Computed values

| Crystal | Symmetry | Functional | Cell volume per atom [Å3/atom] | experiment |
|---|---|---|---|---|
| manganese iridium hydride (Mn4Ir2H11) | No. 1 | r²SCAN | 8.4 | - |
| magnesium cobalt telluride (MgCoTe3) | No. 12 | r²SCAN+rVV10 | 24.9 | - |
| lanthanum molybdenum telluride (La2Mo2Te5) | No. 51 | r²SCAN+rVV10 | 28.2 | - |
| ordered AlTe0.5S2.5 | No. 1 | r²SCAN+rVV10 | 23.9 | - |
| Au2SbO3 | Pmmm | r²SCAN+rVV10 | 14.7 | - |
| gold tin oxide (Au2SnO4) | No. 2 | r²SCAN+rVV10 | 13.2 | - |
| gallium titanium sulfide (Ga2TiS5) | No. 156 | r²SCAN+rVV10 | 19.9 | - |
| Lu-Zr-Co compound LuZrCo2 | No. 225 | r²SCAN | 17.0 | - |
| bismuth copper oxide (BiCu4O4) | No. 1 | r²SCAN+rVV10 | 13.4 | - |
| C2NF3 | No. 160 | HSE06+D3 | 16.9 | - |
| Sc4CS3 | C2/m | r²SCAN | 16.6 | - |
| Sb2B3N3Te2S | P321 | r²SCAN+rVV10 | 19.9 | - |
| silver phosphide (Ag4P3) | No. 1 | r²SCAN+rVV10 | 18.0 | - |
| Cs5KAsI3 | No. 11 | r²SCAN | 53.8 | - |
| ruthenium gold phosphide (RuAu3P3) | No. 4 | r²SCAN+rVV10 | 16.2 | - |
| bismuth nickel titanium oxide (BiNi2TiO6) | No. 146 | r²SCAN+U+rVV10 | 11.2 | - |
| CuVMoI6 | Fdd2 | r²SCAN+U+rVV10 | 34.8 | - |
| BaSiF6 | No. 216 | r²SCAN | 15.8 | BaSiF6 (R-3m): volume 13.08 Å³/atom (diffraction) |
| Sc-Ta compound ScTa3 | No. 6 | r²SCAN | 19.3 | - |
| Ag2TaNbTe5 | P-1 | r²SCAN+rVV10 | 25.5 | - |
| Nb-Co compound Nb5Co3 | No. 123 | r²SCAN | 15.5 | - |
| FeO3 | I222 | r²SCAN+U | 13.3 | - |
| NiFe2O4 | Ima2 | HSE06 | 10.4 | - |
| Au2Si3Bi | P21/m | r²SCAN | 21.9 | - |
| radium bismuth oxide (Ra6Bi2O11) | No. 1 | r²SCAN | 19.8 | - |
| Li2RhGeO6 | Pnn2 | r²SCAN | 9.8 | - |
| Pd3Au5 | P-6m2 | r²SCAN | 16.6 | - |
| sodium gallium hydride (NaGaH4) | No. 63 | r²SCAN | 13.0 | volume 13.32 Å³/atom (diffraction) |
| PdSiS3 | No. 55 | rev-vdW-DF2 | 21.1 | - |
| RhTiS3 | R-3 | r²SCAN+rVV10 | 17.2 | - |
| cobalt silver germanide (CoAgGe) | No. 14 | r²SCAN | 14.8 | - |
| chromium silicide (Cr2Si) | No. 71 | r²SCAN | 12.7 | - |